When Cu4O3 (I41/amd) is measured, the ordered moment is 0.46 μB (for Cu, on Cu²⁺, the only magnetic site, by neutron diffraction, on a natural single crystal). At the r2SCAN level, paramelaconite (Cu₄O₃) (+1.5% [100] uniaxial strain, lateral dimensions fixed) shows a density of states N(E) averaged over approximately EF ± 0.4 eV of 0.185 states/eV per atom, a near-EF spin polarization of -7.29 %, a largest on-site spin moment of 0.625 μB, a strain energy of 1.614 meV/atom and a longitudinal stress in uniaxial tension (+) or compression (−) of 2.850 GPa.